PET-OMat-S (machine-learned potential) run on monoclinic NiAl2 (P2_1/m), [100]–[010] shear strain: +2.25% finished: energy relative to the unstrained cell = 0.626 meV/atom, shear stress = 0.661 GPa
r2SCAN meta-GGA run on rhombohedral Hf3TiN4 (R-3m), +2% (0001) biaxial strain finished: volume = 11.3 Å³ per atom
PET-OMat-S (machine-learned potential) run on ZrSiO4 (Cmmm) (remark: without LO-TO splitting) finished: top optical phonon = 816 cm⁻¹ [lab value: ZrSiO4 (zircon, tetragonal, I41/amd): highest zone-centre phonon 1008 cm⁻¹ (Raman spectroscopy)]
MACE-MPA-0 (machine-learned potential) run on trigonal Ga3SbAs2 (P3m1) finished: bulk modulus = 52 GPa
DFT (PBEsol) run on monoclinic Ti3SiSe8 (C2/m), -1.6% (100) biaxial strain finished: volume = 20.2 Å³ per atom
DFT-LDA run on CuSn3O4 (P4mm), -0.8% biaxial strain in the (001) plane finished: density of states within about 0.2 eV of the Fermi level = 0.212 states/eV per atom
DFT (PBEsol) run on rhombohedral MgScGaO4 (R3m), -0.8% (0001) biaxial strain finished: volume = 11.2 Å³ per atom
DFT (PBE) run on Mo2Cr2CN3 (P3m1), +1.5% biaxial strain in the (10-10) plane, other dimensions held (remark: doubtful) finished: density of states within about 0.2 eV of the Fermi level = 0.515 states/eV per atom, energy relative to the unstrained cell = 10.73 meV/atom, mean in-plane stress, positive in tension = 12.15 GPa
DFT (PBEsol) run on cubic Mo3Ag (Pm-3m) (remark: without LO-TO splitting) finished: top optical phonon = 236 cm⁻¹
DFT (PBE) run on monoclinic TiSi2N4 (Cc), keeping the GeSi2N4 lattice finished: mean distance to the nearest neighbour = 1.752 Å, mean distance from the Ti site to its 4 nearest neighbours = 1.897 Å
DFT (PBE) run on orthorhombic HfTi3Si8 (C222), -3.6% (001) biaxial strain finished: density of states within about 0.4 eV of the Fermi level = 0.334 states/eV per atom, mean in-plane stress, positive in tension = -17.98 GPa
r2SCAN meta-GGA run on trigonal RbAgI2 (P-3m1), at 4 gigapascals finished: volume = 32.9 Å³ per atom
DFT (PBEsol) run on trigonal Cr5VC4 (P-3m1) finished: calculated band gap = 0.00 eV
HSE06@PBE run on orthorhombic Sr3MgHF7 (Amm2) finished: calculated smallest direct gap = 5.856 eV
HSE06@PBE run on BiSbTe3, sheet, +0.8% biaxial strain in its plane finished: calculated band gap = 1.15 eV
DFT (PBE) run on orthorhombic Rb2NiP2 (Cmcm) finished: lattice constant a = 6.700 Å, lattice constant b = 14.20 Å, lattice constant c = 5.780 Å
DFT-LDA run on RuFeGa2 (P4/mmm), at 6 GPa finished: volume = 11.9 Å³ per atom
DFT (PBE) run on rhombohedral Na2Li2SSe (R3m) (remark: doubtful) finished: hole mass (harmonic mean over directions) = 0.805 m_e
SevenNet-l3i5 (machine-learned potential) run on K2NiO2 (I4/mmm), -3.6% biaxial strain in the (001) plane finished: volume = 19.7 Å³ per atom [lab value: unstrained K2NiO2 (I4/mmm): volume 20.06 Å³/atom (diffraction)]
PET-OMAD-S (machine-learned potential) run on trigonal SrZn2N2 (P-3m1) (remark: without LO-TO splitting) finished: top optical phonon = 463 cm⁻¹
DFT (PBEsol) run on monoclinic NaVS2 (C2/m), +3% (001) biaxial strain finished: largest spin moment on one atom = 1.618 μB, energy relative to the unstrained cell = 10.36 meV/atom, mean in-plane stress, positive in tension = 3.031 GPa
TPSS run on BaPbSn2O6 (Pmm2), at 4 GPa finished: calculated smallest direct gap = 2.209 eV
DFT (PBE) run on nitratine (NaNO3) (R-3c), -0.5% uniaxial strain along [11-20] finished: energy relative to the unstrained cell = 0.039 meV/atom, uniaxial stress, positive in tension = -0.192 GPa
DFT (PBEsol) run on hexagonal Sc5AlN6 (P-6m2) (remark: without LO-TO splitting) finished: top optical phonon = 768 cm⁻¹